DFT results

Cu(OH)Br [No. 92] by r²SCAN+rVV10 → largest atomic magnetic moment 0.61 μB, magnetic polarization J 0.00 T, FM stabilisation energy against the most favourable competing order -6 meV per magnetic atom
CaBe5P4 [No. 14] by DFT-r2SCAN → volume per atom 14.7 Å³/atom
PrYCr4Si4 [No. 123] by DFT-r2SCAN → enthalpy of formation -0.55 eV/atom
SrIr5Ge3 [P63/m] by DFT-r2SCAN → magnetic moment 0.00 μB/atom
MgReN3 [No. 9] by DFT-HSE06 → theoretical minimum direct band gap 2.91 eV
Fe5Sn7 [No. 107] by DFT-r2SCAN → magnetic moment 0.00 μB/atom
TiRuO4 [I41/a] by r²SCAN+U → magnetic moment 0.00 μB/atom
ZrWO5 [No. 14] by r²SCAN+rVV10 → density 6.62 g/cm^3, formation energy with respect to competing phases 18 meV per atom, cohesion energy 7.03 eV/atom
Ca2La3Fe2Nb2P2N7 [No. 139] by DFT-r2SCAN → density 5.60 g/cm^3, formation energy with respect to competing phases 59 meV per atom, cohesion energy 5.64 eV/atom, density of states at the Fermi energy 0.05 per eV per atom
BaCoO3 [No. 221] by DFT-r2SCAN → largest atomic magnetic moment 2.39 μB, magnetic polarization J 0.63 T, absolute value of the spin polarization at EF 56 %, FM stabilisation energy against the most favourable competing order 24 meV per magnetic atom; vs expt.: BaCoO3 (hexagonal, chains of face-sharing CoO6 octahedra, P63/mmc): ordered moment 0.53 μB (for Co, neutron powder diffraction)
Sc2Mn3Ge [Ama2] by DFT-r2SCAN → incompressibility 73 GPa
Li3WO4(OH) [No. 9] by DFT-r2SCAN → incompressibility 78 GPa
HfMnCo2B2 [P6/mmm] by DFT-r2SCAN → density 9.94 g/cm^3, formation energy with respect to competing phases 176 meV per atom, cohesion energy 5.67 eV/atom, density of states at the Fermi energy 0.33 per eV per atom
CoCr3Te6 [No. 162], double counting: fixed, kelvin: 600 by r²SCAN+DMFT at 600 K with a fixed double counting → percentage of magnetic-ion-derived states at the poorer edge of the DMFT gap Eg, reported as 0 if Eg is zero or set by a wide band 0.00 %
FeGa [No. 123], (211) slab by DFT-r2SCAN → surface formation energy 1.53 J/m²
Hf2Mn3Al [No. 166] by DFT-r2SCAN → magnetic moment 0.00 μB/atom
CsFe2O4 [No. 182] by r²SCAN+U → volume per atom 18.4 Å³/atom
Cr2SiOSe4 [No. 2] by r²SCAN+rVV10 → theoretical bandgap 0.00 eV
Co11O9(TeO3)2 [No. 2] by r²SCAN+U+rVV10 → magnetic moment 0.00 μB/atom
Ti5Ge [No. 65] by DFT-r2SCAN → magnetic moment 0.00 μB/atom
Ti6Se7S2 [No. 148] by DFT-r2SCAN → magnetic moment 0.00 μB/atom
FeF4 [No. 141] by r²SCAN+U → enthalpy of formation -2.11 eV/atom
V3Tc4Mn [No. 229] by r²SCAN+rVV10 → volume per atom 13.5 Å³/atom
AgFe4F14 [No. 14] by r²SCAN+U → density 4.23 g/cm^3, formation energy with respect to competing phases 49 meV per atom